Computed values

compound; symmetry; system; theory; remark; result; experimental value
ordered Sn0.25Si0.75; P-3m1; point defect Si_Sn^{×}, 32-atom cell; HSE; -; "calculated widest gap near the Fermi level 0.564 eV; calculated gap between filled and empty levels 0.564 eV"; -
kyanite (Al2SiO5); -; point defect V_Si^{×} (site 1 of 2), 32-atom cell; HSE06@PBE; -; "calculated widest gap near the Fermi level 3.837 eV; calculated gap between filled and empty levels 1.694 eV; net spin moment of the cell 4 μB; largest spin moment on one atom 0.524 μB"; undoped Al2SiO5 (kyanite, P-1): band gap = 9.4 eV (300 K, normal-incidence specular reflectance)
SiO2; Fddd; -; r²SCAN; -; "calculated widest gap near the Fermi level 6.390 eV; calculated gap between filled and empty levels 6.390 eV"; SiO2 (phase not stated): band gap = 8.8 eV
Al2H3P3O9; P6_3/m; point defect F_O (2-fold site), 1 in 18; HSE06@PBE; doubtful; calculated widest gap near the Fermi level 2.887 eV; -
Sc3InGa2N6; Cm; point defect C_N (next to 1 Ga and 5 Sc), 1 in 12; GGA-PBEsol; -; "calculated widest gap near the Fermi level 0.986 eV; calculated gap between filled and empty levels 0.000 eV"; -
wurtzite BeTe; -; -; r²SCAN; -; "calculated widest gap near the Fermi level 2.575 eV; calculated gap between filled and empty levels 2.575 eV"; BeTe (zinc blende, F-43m): band gap = 2.8 eV (300 K, indirect, optical reflection)
InGa3Se2S2; P3m1; point defect S_In^{×}, 32-atom cell; HSE06@PBE; doubtful; calculated widest gap near the Fermi level 0.925 eV; -
ordered Mo0.5W0.5S2; P-6m2; point defect S_Mo^{×}, 24-atom cell; PBE+D3(BJ); -; "calculated widest gap near the Fermi level 0.288 eV; calculated gap between filled and empty levels 0.000 eV"; undoped Mo0.5W0.5S2 (alloy, P63/mmc): band gap = 1.4 eV (photoluminescence at ambient conditions)
CdMg3SeTe3; Pmm2; point defect V_Te^{×} (next to 1 Cd and 3 Mg), 32-atom cell; PBE0; -; "calculated widest gap near the Fermi level 3.523 eV; calculated gap between filled and empty levels 3.523 eV"; -
Bi2InSbTe6; -; neutral Te vacancy (site 5 of 6) in a sheet, 20-atom cell; HSE; -; "calculated widest gap near the Fermi level 0.304 eV; calculated gap between filled and empty levels 0.304 eV"; -
Si3Ge2Sn; P3m1; point defect H_i^{×}, under +1% of biaxial strain in the (0001) plane (on the ordered crystal's own axes), 24-atom cell; HSE; -; "calculated widest gap near the Fermi level 0.612 eV; calculated gap between filled and empty levels 0.000 eV"; -
WMo3S3Se5; P3m1; -; LDA; -; "calculated widest gap near the Fermi level 0.251 eV; calculated gap between filled and empty levels 0.251 eV"; -
Tl3AsSe2S; Cm; -; HSE03; -; "calculated widest gap near the Fermi level 1.110 eV; calculated gap between filled and empty levels 1.110 eV"; -
Sn2Si5Ge7; Imm2; -; HSE06@PBE; -; "calculated widest gap near the Fermi level 0.764 eV; calculated gap between filled and empty levels 0.764 eV"; -
Hf2ZrTiO8; Pmm2; point defect F_O (site 2 of 6), 1 in 16; HSE; -; "calculated widest gap near the Fermi level 3.417 eV; calculated gap between filled and empty levels 1.961 eV; net spin moment of the cell 1 μB; largest spin moment on one atom 0.872 μB"; -
Li2NbAsO6; R3; point defect Mo_Nb, 1 in 4; GGA-PBEsol; -; "calculated widest gap near the Fermi level 2.191 eV; calculated gap between filled and empty levels 0.223 eV"; -